HgI (I4/mmm): theory against experiment

### Density
| source | value | notes |
|---|---|---|
| rVV10 | 6.665 g/cm³ | calculated |
| r2SCAN+D4 | 7.5 g/cm³ | calculated |
| HSE06+D3 | 7.296 g/cm³ | calculated |
| experiment | 7.7 g/cm³ | tetragonal, 298 K |
| experiment | 7.75 g/cm³ | moschelite, X-ray density from cell |
| experiment | 7.78 g/cm³ | tetragonal |

### Band gap
| source | value | notes |
|---|---|---|
| r²SCAN | 2.03 eV | calculated |
| MGGAC | 2.50 eV | calculated |
| LDA | 1.58 eV | calculated |
| HLE17 | 1.99 eV | calculated |
| mBJ | 2.25 eV | calculated |
| BEEF-vdW | 1.67 eV | calculated |
| GW (G0W0@r2SCAN) | 2.99 eV | calculated |
| DD-RSH-CAM | 2.61 eV | calculated |
| r2SCAN+D3(BJ) | 1.75 eV | calculated |
| TASK | 2.12 eV | calculated |
| evGW@r2SCAN | 3.31 eV | calculated |
| GW (G0W0@HSE06) | 2.05 eV | calculated |
| SCAN0 | 2.48 eV | calculated |
| GLLB-SC | 2.79 eV | calculated |
| experiment | 2.37 eV | at 300 K, by optical absorption, on a single crystal |

### Formation energy
| source | value | notes |
|---|---|---|
| r2SCAN+D4 | -0.31 eV/atom | calculated |
| experiment | -29 kcal/mol for Hg2I2, or -0.314 eV/atom | formation enthalpy, yellow form |
| experiment | -121.3 kJ/mol for Hg2I2, or -0.3143 eV/atom | formation enthalpy, 298 K |
| experiment | -28.88 kcal/mol for Hg2I2, or -0.3131 eV/atom | formation enthalpy, 298 K |

### Highest zone-center phonon (calculated without LO-TO splitting)
| source | value | notes |
|---|---|---|
| HSE06+D3(BJ) | 217.3 cm⁻¹ | calculated |
| rVV10 | 192.4 cm⁻¹ | calculated |
| r2SCAN+D3(BJ) | 185.2 cm⁻¹ | calculated |
| rev-vdW-DF2 | 172.3 cm⁻¹ | calculated |
| optB88-vdW | 199 cm⁻¹ | calculated |
| PBEsol+D3(BJ)-ATM | 204.5 cm⁻¹ | calculated |
| PET-OMAD-S+D3(BJ) (machine-learned potential) | 205.2 cm⁻¹ | calculated |
| experiment | 194 cm⁻¹ | Raman and infrared spectroscopy |

### Volume
| source | value | notes |
|---|---|---|
| r2SCAN+D3(BJ) | 35.89 Å³/atom | calculated |
| optB88-vdW | 42.25 Å³/atom | calculated |
| BEEF-vdW | 42.79 Å³/atom | calculated |
| HSE06+D3 | 37.22 Å³/atom | calculated |
| rev-vdW-DF2 | 35.53 Å³/atom | calculated |
| PET-OMAD-S+D3(BJ) (machine-learned potential) | 33.53 Å³/atom | calculated |
| rVV10 | 40.8 Å³/atom | calculated |
| r2SCAN+rVV10 | 35.54 Å³/atom | calculated |
| PBEsol+D3(BJ)-ATM | 34.82 Å³/atom | calculated |
| r2SCAN+D4 | 36.25 Å³/atom | calculated |
| MACE-MPA-0+D3(BJ) (machine-learned potential) | 36.25 Å³/atom | calculated |
| HSE06+D3(BJ) | 38.88 Å³/atom | calculated |
| experiment | 35.39 Å³/atom | diffraction |
| experiment | 34.92 Å³/atom | 150 K, diffraction |

### Lattice constant c
| source | value | notes |
|---|---|---|
| HSE06+D3 | 11.7 Å | calculated |
| rVV10 | 15.71 Å | calculated |
| experiment | 11.63 Å | HgCl type |
| experiment | 11.6 Å | moschelite |